Simulation summary

hybrid DFT (HSE06) predicts that Al3NP2 [P3m1] ((0001) in-plane biaxial strain of -2%) has a volume of 16.3 Å³/atom. In the lab, Cd0.5Zn0.5S0.5Se0.5 (wurtzite, P63mc) shows a band gap of 2.43 eV (film, 300 K, optical transmission). r²SCAN+D3(BJ)-ATM gives ordered Cd0.5Zn0.5S0.5Se0.5 [Pmn21] a theoretical band gap of 1.71 eV. Measurements on unstrained HgS (P3221) find a band gap of 2.0 eV. HSE06+D3(BJ) predicts that cinnabar (HgS) [P3221] (+3% biaxial strain in the (0001) plane) has a theoretical band gap of 2.33 eV. DFT (PBEsol) predicts that SnSi2 [C2/m] (on the lattice of GeSi2) has a theoretical band gap of 0.00 eV. DFT (PBEsol) predicts that ordered CuScS1.5Te0.5 [C2] has an energy of formation of -1.13 eV/atom. hybrid DFT (HSE06) gives MnInGaTe4 [I-4] (remark: not the ground state) a theoretical band gap of 1.63 eV. DFT (PBEsol) predicts that CsHIRb3Te [Imm2] (shear strain of +3% between the [100] and [010] directions) has a theoretical band gap of 2.11 eV. PBEsol+D3 predicts that AsBa2LaO6 [C2/m] has an energy of formation of -2.81 eV/atom. PBEsol+DMFT gives Co3Hf2Ir [R-3m] a largest lasting moment of a d shell in the paramagnet of 0.414 μB, a largest instantaneous moment of a d shell of 1.513 μB and a mass enhancement of the quasiparticles of 1.510. hybrid DFT (HSE06) gives ordered CsYS1.5Te0.5 [P3m1] (ε_biax = -4.5% in the (0001) plane, all other strains zero) a theoretical band gap of 1.12 eV. DFT (r2SCAN) predicts that MoP2 [Cmc21] (-1.5% uniaxial strain along [100]) has a longest distance from Mo to its first shell of neighbours of 2.510 Å and a mean transverse strain of 0.319 %. DFT (PBEsol) predicts that Se2SnSr [R-3m] has a volume of 28.5 Å³/atom.